Simulation summary

## (110) Ta2VC3 surface (#139), slab thickness = 4.4 Å
DFT-LDA results
remark: doubtful: it includes the strain energy of another functional's geometry
surface energy per unit area: 2.22 J m-2

## (11-20) GaAlPSb surface (#156), slab thickness = 12.3 Å
PET-MAD-S 1.6 (machine-learned potential) results
surface energy per unit area: 0.44 J m-2

## (11-20) MoSi3C4 surface (#156), slab thickness = 4.6 Å
rev-vdW-DF2 results
remark: doubtful: it includes the strain energy of another functional's geometry
surface energy per unit area: 2.64 J m-2

## (110) ScAlN2 surface (#123), slab thickness = 12.8 Å
r2SCAN meta-GGA results
remark: doubtful: it includes the strain energy of another functional's geometry
surface energy per unit area: 1.02 J m-2

## Mo2CoNi (Pmmm), (110) surface, 8.6 Å film
DFT-LDA results
surface energy per unit area: 3.04 J m-2

## (110) Cu4Zn surface (#87), slab thickness = 4.1 Å
revPBE results
remark: doubtful: it includes the strain energy of another functional's geometry
surface energy per unit area: 1.85 J m-2

## (010) PtNiGeSi surface (#11), slab thickness = 5.4 Å
DFT (PBE) results
surface energy per unit area: 1.36 J m-2

## (11-20) 15R-zinc sulfide surface, slab thickness = 7.6 Å
PET-OMAD-S (machine-learned potential) results
surface energy per unit area: 0.48 J m-2

## (001) columbite titanium dioxide surface, slab thickness = 9.8 Å
r2SCAN meta-GGA results
surface energy per unit area: 1.31 J m-2
observed: TiO2 (rutile, P42/mnm): mean surface energy 2.2 J/m² (anhydrous surface)

## hexagonal Ag2O (P-3m1), (11-20) surface, 6.2 Å film
r2SCAN meta-GGA results
surface energy per unit area: 1.05 J m-2

## (100) CoCuSi2 surface (#31), slab thickness = 3.4 Å
DFT (PBE) results
surface energy per unit area: 1.54 J m-2

## (11-20) GaAlSb2 surface (#160), slab thickness = 6.6 Å
DFT-LDA results
surface energy per unit area: 0.71 J m-2

## (10-10) hcp cadmium surface, slab thickness = 10.2 Å
WC results
remark: doubtful: it includes the strain energy of another functional's geometry
surface energy per unit area: 0.50 J m-2
observed: Cd (phase not stated): mean surface energy 0.675 J/m² (563 to 573 K)

## (010) WMo2C3 surface (#8), slab thickness = 4.3 Å
r2SCAN meta-GGA results
surface energy per unit area: 3.72 J m-2

## (100) LaRhSi3 surface (#107), slab thickness = 8.5 Å
r2SCAN meta-GGA results
remark: doubtful: it includes the strain energy of another functional's geometry
surface energy per unit area: 1.18 J m-2

## (100) GaAl2P2N surface (#44), slab thickness = 9.0 Å
DFT-LDA results
remark: doubtful: it includes the strain energy of another functional's geometry
surface energy per unit area: 1.05 J m-2

## molybdenum (Mo), (110) slab, slab thickness = 6.7 Å
r2SCAN meta-GGA results
surface energy per unit area: 3.16 J m-2
observed: Mo (Im-3m): mean surface energy 3 J/m²

## In2PAs (R3m), (11-20) surface, 4.3 Å film
DFT-LDA results
remark: doubtful: it includes the strain energy of another functional's geometry
surface energy per unit area: 0.60 J m-2

## (100) Ti3Cr2N5 surface (#12), slab thickness = 17.0 Å
r2SCAN meta-GGA results
remark: doubtful: it includes the strain energy of another functional's geometry
surface energy per unit area: 3.04 J m-2

## monoclinic ZrO2 (P21/c), (010) surface, 5.2 Å film
rigid-ion Morse (force field) results
remark: doubtful: the cell's symmetry or starting geometry may have kept it from a lower structure
surface energy per unit area: 3.77 J m-2
observed: ZrO2 (monoclinic, P21/c): mean surface energy 1.9 J/m² (surface enthalpy, derived from calorimetric data)

## niobium diarsenide (NbAs2) (#12), (100) slab, slab thickness = 8.2 Å
PET-OMat-S+D3(BJ) (machine-learned potential) results
surface energy per unit area: 1.73 J m-2

## NiB (Cmcm), (001) surface, 8.9 Å film
PET-OMAD-S (machine-learned potential) results
surface energy per unit area: 2.65 J m-2

## (100) rutile vanadium dioxide surface (#136), slab thickness = 9.1 Å
DFT (PBEsol) results
surface energy per unit area: 0.70 J m-2

## (0001) TaMo4 surface (#166), slab thickness = 13.7 Å
SCAN results
remark: doubtful: it includes the strain energy of another functional's geometry
surface energy per unit area: 3.04 J m-2